DFT results

crystal & symmetry & system & method & remark & result & measured \\
\hline
wurtzite Al0.83Sc0.17N with 8.33% Ga on the cation sublattice & - & unstressed, disorder represented by a single Al36Sc8Ga4N48 quasirandom cell & DFT (LDA) & - & cell parameter a 3.166 angstrom; unit-cell edge c 4.980 angstrom & - \\
alpha-V3S & - & - & DFT (r2SCAN) & - & unit-cell edge length a 9.392 angstrom; unit-cell edge length c 4.529 angstrom & a = 9.47, c = 4.589 Å (α (high-temperature), tI32) \\
the 180° domain wall on (11-20) in wurtzite Al0.500Ga0.500N & - & the armchair inversion boundary, one random arrangement of 240 sites & r2SCAN+rVV10 & - & a_single-domain 3.138 angstrom; c_single-domain 5.083 angstrom & - \\
wurtzite GaN with Zn on 8.33% of the cation sites and Si on 8.33% of the cation sites & - & (0001) film at 0% biaxial strain, one quasi-random Ga40Zn4Si4N48 cell & DFT (LDA) & not checked against measurements & cell parameter a 3.138 angstrom; unit-cell edge c 5.123 angstrom & - \\
Ba-substituted polar orthorhombic ZrO2 with Ba on 6.25% of cation sites and 3.12% of the O sites vacant to compensate it & - & (111) film, 0% biaxial strain, one Zr30Ba2O62 SQS & DFT-PBEsol & not checked against measurements & cell parameter a 5.300 angstrom; unit-cell parameter b 5.047 angstrom; unit-cell edge c 5.129 angstrom & - \\
orthorhombic MoCo2B4 & Immm, orthorhombic & cell setting with a < b < c & DFT (r2SCAN) & - & unit-cell edge length a 3.012 angstrom; b-axis lattice constant 3.045 angstrom; unit-cell edge length c 12.366 angstrom & a = 3.018, b = 3.079, c = 12.57 Å (diffraction, on the paper's own axes) \\
Al0.67Sc0.33N:Ga (8.33 cat%), layered hexagonal structure with the layers fixed flat & - & in-plane cell vectors of the wurtzite phase's (0001) plane scaled by -3% biaxial strain, one special quasi-random Al28Sc16Ga4N48 cell & DFT (LDA) & not checked against measurements & cell parameter a 3.150 angstrom; unit-cell edge c 4.570 angstrom & - \\
zinc blende GaN with Li on 4.17% of the cation sites and Zr on 8.33% of the cation sites & - & stress-free, one quasi-random Ga42Zr4Li2N48 cell & DFT-PBEsol & not checked against measurements & cell parameter a 4.542 angstrom & - \\